| Crystal | Space group | Case | Method | Remark | Result | expt. |
|---|---|---|---|---|---|---|
| CaZnSi | Cmcm | - | r2SCAN meta-GGA | - | density of states N(E) averaged over approximately E_F ± 0.4 eV 0.241 states/eV per atom | - |
| Mg₂GaSi | Amm2 | uniaxial strain ε = -2.25% along [100] | DFT-LDA | - | density of states N(E) averaged over approximately E_F ± 0.2 eV 0.222 states/eV per atom; ⟨v_F⟩ 8.353 10⁵ m/s; energy difference ΔE with respect to the unstrained lattice 3.825 meV/atom; uniaxial stress (tension positive) -3.001 GPa | - |
| PbF4 | Fdd2 | on the lattice of ZrF4 | rSCAN | - | computed minimum vertical band gap 2.289 eV | - |
| Li₃SbTe₄ | I4̄2m | - | HSE06 hybrid DFT | - | computed minimum vertical band gap 1.685 eV | - |
| ZrAgGa | I4mm | - | r2SCAN meta-GGA | - | intrinsic resistivity at 300 K 16.9 μΩ·cm | - |
| TaNbW₂Mo₈ | P1̄ | - | HSE06 hybrid DFT | - | density of states N(E) averaged over approximately E_F ± 0.4 eV 0.383 states/eV per atom | - |
| B₂NP | P3m1 | - | GFN1-xTB (tight binding) | - | directionally averaged hole effective mass (harmonic mean) 0.366 m_e; isotropic shear modulus μ (Hill approximation) 174.3 GPa; E_VRH 412.7 GPa; C11 435.2 GPa; C12 85.18 GPa | - |
| Ca₂CuSi | Fm3̄m | - | vdW-DF-cx | - | cell volume per atom 21.8 Å³ per atom | - |
| SrYZn₂Si₂ | P3̄m1 | - | MS2 | - | density of states N(E) averaged over approximately E_F ± 0.2 eV 0.429 states/eV per atom | - |
| NiAs-type beryllium selenide | - | - | M11 | - | computed minimum vertical band gap 7.533 eV | BeSe (zincblende, F-43m): smallest direct gap = 5.5 eV (direct gap at zone centre) |
| NbCo₄Al | F4̄3m | - | DFT (PBEsol) | - | density of states N(E) averaged over approximately E_F ± 0.2 eV 1.232 states/eV per atom; isotropic shear modulus μ (Hill approximation) 101.5 GPa; E_VRH 267.1 GPa; C11 349.9 GPa; C12 187.1 GPa; C44 117.6 GPa | - |
| In3Al2N5 | I-4m2 | - | r2SCAN meta-GGA | - | lowest zone-centre optic mode frequency (negative when imaginary) 87.88 cm^-1 | - |
| cubic perovskite SrFeO3 | Pm-3m | +1.5% biaxial strain in the (110) plane | HSE06 hybrid DFT | without LO-TO splitting | highest-frequency Γ mode without LO–TO splitting 526 cm^-1 | unstrained SrFeO3 (cubic perovskite, Pm-3m): highest zone-centre phonon = 559 cm⁻¹ (300 K, far-infrared ellipsometry) |
| GdAsO4 | I41/amd | +3.38% shear strain between [110] and [001] | PBEsol+U+SOC | - | largest single-site spin moment (m_max) 6.809 μB; maximum on-site orbital magnetic moment (absolute value) 0.007 μB | - |
| LiBa2NbO6 | Fm-3m | - | HSE06 hybrid DFT | doubtful: a missing or small moment may come from starting with too little spin, or none | density of states N(E) averaged over approximately E_F ± 0.2 eV 0.874 states/eV per atom | - |
| FeNi₃B₂ | Fmm2 | - | AM05 | not the ground state; doubtful: it includes the strain energy of another functional's geometry | E_f -0.32 eV atom⁻¹ | - |
| TaPt2S3Te3 | Cm | - | HISS | - | density of states N(E) averaged over approximately E_F ± 0.4 eV 0.335 states/eV per atom | - |
| Ta₃AuZn₂ | P4/mmm | - | DFT (PBEsol) | - | E_f -0.04 eV atom⁻¹ | - |
| Ga3In2P4Sb | Imm2 | - | DFT (PBEsol) | - | bulk modulus B 69 GPa | - |
| LaPd₃Au₂ | P6/mmm | - | PET-OMat-S (machine-learned potential) | - | cell volume per atom 19.8 Å³ per atom | - |
| Pt₃Se₄S₄ | R3 | - | LAK | doubtful: it includes the strain energy of another functional's geometry | formation energy referenced to the R3̄ phases of Pt₃Se₈ and Pt₃S₈ 14.66 meV/atom | - |
| GaSc₃Se₃Te₃ | Pm | - | r²SCAN+rVV10 | - | electron band mass 0.59 m_e | - |
| InGaAlVAs₄ | Pm | - | optB86b-vdW | - | net spin moment 0.25 μ_B/atom | - |
| CsRb2I3 | P-3m1 | - | r2SCAN meta-GGA | - | E_f -1.86 eV atom⁻¹ | - |
| rubidium hexachloroplumbate | Fm3̄m | - | MS-B86bl | - | E_f -1.27 eV atom⁻¹ | formation enthalpy = -1293 kJ/mol, or -1.489 eV/atom (single crystal, 298 K) |
| LaAgZn2 | R-3m | - | PET-OMat-S (machine-learned potential) | doubtful: it relaxed to a cell whose proportions differ from the given one's by over 8% | lowest zone-centre optic mode frequency (negative when imaginary) 57.19 cm^-1 | - |
| KZn₂AlS₄ | I4̄2m | - | r2SCAN meta-GGA | - | lowest zone-centre optic mode frequency (negative when imaginary) 81.02 cm^-1; average electronic part of the relative permittivity 4.848; n_∞ (orientational average) 2.202; optical anisotropy Δn (n_e − n_o) -0.158 | - |
| Mg₃Sc₂Au₂Zn | P4̄m2 | - | DFT (PBEsol) | - | bulk modulus B 81 GPa | - |
| SnGe2C | Pmm2 | - | r2SCAN meta-GGA | - | theoretical density 5.984 g/cm^3; mean nearest-neighbor separation 2.181 Å | - |
| HfTeH₂ | Pmn2₁ | - | TPSS | doubtful: it includes the strain energy of another functional's geometry | E_f -0.58 eV atom⁻¹ | - |
| WPt₂ | Immm | (001) biaxial strain, ε = +1% | r2SCAN meta-GGA | - | cell volume per atom 15.4 Å³ per atom | - |
| RbZnAlBr₆ | P312 | - | r²SCAN+D3(BJ)+SOC | - | cell volume per atom 32.0 Å³ per atom | - |